Within DFT (LDA), CdZnS2 [P-4m2] is found to have a density of 4.761 g cm⁻³, a mean distance to the closest neighbouring atom of 2.354 Å, an a of 3.884 Å, a unit cell dimension c of 5.594 Å and a ⟨dNN⟩ (Zn site, 4-fold coordination) of 2.311 Å.

Within DFT (PBE), Li2SnN2 [P-3m1] is found to have a density of 5.181 g cm⁻³, a mean distance to the closest neighbouring atom of 2.112 Å, an a of 3.290 Å, a unit cell dimension c of 5.490 Å and a ⟨dNN⟩ (Sn site, 6-fold coordination) of 2.273 Å.

Within rev-vdW-DF2, Ge2ScGaTe5 [P3m1] is found to have a density of 5.926 g cm⁻³, a mean distance to the closest neighbouring atom of 2.840 Å, an a of 4.103 Å, a unit cell dimension c of 17.26 Å and a ⟨dNN⟩ (Sc site, 6-fold coordination) of 2.922 Å.

Within DFT (PBE), strontium stannate [Imma] (at a pressure of 7.5 GPa) is found to have a density of 6.430 g cm⁻³, a mean distance to the closest neighbouring atom of 2.137 Å and a smallest separation between any tin atom and another atom of 2.057 Å. In the lab, SrSnO3 (orthorhombic, Pnma) at ambient pressure shows a density of 6.56 g/cm³ (powder, X-ray density).

Within r2SCAN+D3(BJ), Ga6Se5S [Cm] is found to have a density of 4.875 g cm⁻³, a mean distance to the closest neighbouring atom of 2.417 Å, an a of 19.27 Å, a lattice parameter b of 3.726 Å, a unit cell dimension c of 9.068 Å and a β (conventional cell) of 117.8 degrees.

Within DFT (r2SCAN), ThIrAl [P-62m] is found to have a density of 12.10 g cm⁻³, a mean distance to the closest neighbouring atom of 2.806 Å, an a of 7.181 Å, a unit cell dimension c of 4.162 Å and a ⟨dNN⟩ (Al site, 12-fold coordination) of 3.047 Å. In experiments on it, a = 7.176 Å (Fe2P type, along a).

Within DFT (PBEsol), Ge5C [P2/m] is found to have a density of 5.506 g cm⁻³, a mean distance to the closest neighbouring atom of 2.178 Å, an a of 6.507 Å, a lattice parameter b of 3.753 Å, a unit cell dimension c of 9.267 Å and a β (conventional cell) of 90.08 degrees.

Within DFT (PBEsol), Ge3Si5C4 [P3m1] is found to have a density of 3.965 g cm⁻³, a mean distance to the closest neighbouring atom of 1.989 Å, an a of 3.154 Å, a unit cell dimension c of 19.76 Å and an average distance from the Ge site to the atoms in its nearest-neighbour shell of 2.714 Å.

MgHgIn4S8 [F-43m] ((110)-plane biaxial strain: +3%) was studied in DFT (r2SCAN), where its density equals 4.689 g cm⁻³, its mean distance to the closest neighbouring atom equals 2.580 Å, its minimum first-shell distance around Mg equals 2.506 Å, its longest Mg bond length in the first coordination shell equals 2.563 Å and its (110) out-of-plane strain equals -2.376 %.

Heusler ZrCo2Sn was studied in DFT (PBEsol), where its density equals 9.126 g cm⁻³, its mean distance to the closest neighbouring atom equals 2.686 Å, its a equals 6.202 Å and its ⟨dNN⟩ (Zr site, 8-fold coordination) equals 2.686 Å. In experiments on ZrCo2Sn (Fm-3m), the density is 8.99 g/cm³ (AlCu2Mn type, X-ray density) and a = 6.249 Å.

Within DFT (PBE), SnCO4 [Cc] is found to have a density of 4.015 g cm⁻³, a mean distance to the closest neighbouring atom of 1.599 Å, an a of 10.06 Å, a lattice parameter b of 8.614 Å, a unit cell dimension c of 4.051 Å and a β (conventional cell) of 113.5 degrees.

Within rev-vdW-DF2, SnGe3S4 [Pm] is found to have a density of 4.415 g cm⁻³, a mean distance to the closest neighbouring atom of 2.481 Å, an a of 4.307 Å, a lattice parameter b of 3.766 Å, a unit cell dimension c of 10.78 Å and a β (conventional cell) of 90.18 degrees.

GaB2N2Sb [P3m1] was studied in DFT (LDA), where its density equals 5.821 g cm⁻³, its mean distance to the closest neighbouring atom equals 1.674 Å, its a equals 3.168 Å, its unit cell dimension c equals 7.915 Å and its ⟨dNN⟩ (Sb site, 3-fold coordination) equals 2.146 Å.

Within PBE+D3(BJ), W3ReS5Se3 [P3m1] is found to have a density of 8.584 g cm⁻³, a mean distance to the closest neighbouring atom of 2.446 Å, an a of 3.215 Å, a unit cell dimension c of 24.52 Å and a ⟨dNN⟩ (W site, 6-fold coordination) of 2.472 Å.

SrCa6Ge [P4/mmm] was studied in DFT (PBEsol), where its density equals 2.369 g cm⁻³, its mean distance to the closest neighbouring atom equals 3.476 Å, its a equals 5.170 Å, its unit cell dimension c equals 10.51 Å and its ⟨dNN⟩ (Ge site, 12-fold coordination) equals 3.496 Å.

Within DFT (PBEsol), TiNbC2 [P4/mmm] is found to have a density of 6.518 g cm⁻³, a mean distance to the closest neighbouring atom of 2.182 Å, an a of 3.102 Å, a unit cell dimension c of 4.364 Å and a ⟨dNN⟩ (Nb site, 6-fold coordination) of 2.189 Å.

orthorhombic barium chloride [Pnma] was studied in DFT (PBE), where its density equals 3.787 g cm⁻³, its mean distance to the closest neighbouring atom equals 3.136 Å, its a equals 7.966 Å, its lattice parameter b equals 4.815 Å, its unit cell dimension c equals 9.523 Å and its average distance from the Cl site to the atoms in its nearest-neighbour shell equals 3.173 Å. Measurements on BaCl2 (Pnma) find a density of 3.86 g/cm³ (anhydrous) and a = 7.878, b = 4.736, c = 9.436 Å (polycrystal, 295 K, X-ray diffraction, on the paper's own axes).

Pb4Sn3Se7 [R3m] was studied in DFT (LDA), where its density equals 7.706 g cm⁻³, its mean distance to the closest neighbouring atom equals 2.979 Å, its a equals 4.228 Å and its unit cell dimension c equals 72.55 Å.

Li2InPb [Fm-3m] was studied in DFT (PBEsol), where its density equals 6.927 g cm⁻³, its mean distance to the closest neighbouring atom equals 2.968 Å, its a equals 6.855 Å and its ⟨dNN⟩ (In site, 8-fold coordination) equals 2.968 Å.

K2TaNbO6 [R3m] was studied in DFT (PBE), where its density equals 5.621 g cm⁻³, its mean distance to the closest neighbouring atom equals 2.099 Å, its a equals 5.715 Å, its unit cell dimension c equals 14.04 Å and its ⟨dNN⟩ (K site, 6-fold coordination) equals 2.826 Å.

Cs2NaSbCl6 double perovskite [Fm-3m] was studied in DFT (PBEsol), where its density equals 3.387 g cm⁻³, its mean distance to the closest neighbouring atom equals 2.868 Å, its a equals 10.69 Å and its ⟨dNN⟩ (Sb site, 6-fold coordination) equals 2.628 Å. In the lab, it shows a = 10.778 Å (X-ray powder diffraction).

Within DFT (PBE), LiNaO [I4/mmm] is found to have a density of 1.723 g cm⁻³, a mean distance to the closest neighbouring atom of 2.030 Å, an a of 9.721 Å, a unit cell dimension c of 3.748 Å and a ⟨dNN⟩ (Na site, 2-fold coordination) of 2.180 Å.

BeAg4O6 [R-3m] was studied in DFT (PBE), where its density equals 5.485 g cm⁻³, its mean distance to the closest neighbouring atom equals 1.977 Å, its a equals 6.743 Å and its average distance from the Ag site to the atoms in its nearest-neighbour shell equals 2.196 Å.

Within DFT (PBEsol), InGaPAs [R3m] is found to have a density of 5.019 g cm⁻³, a mean distance to the closest neighbouring atom of 2.427 Å, an a of 4.080 Å, a unit cell dimension c of 19.99 Å and a ⟨dNN⟩ (Ga site, 4-fold coordination) of 2.451 Å.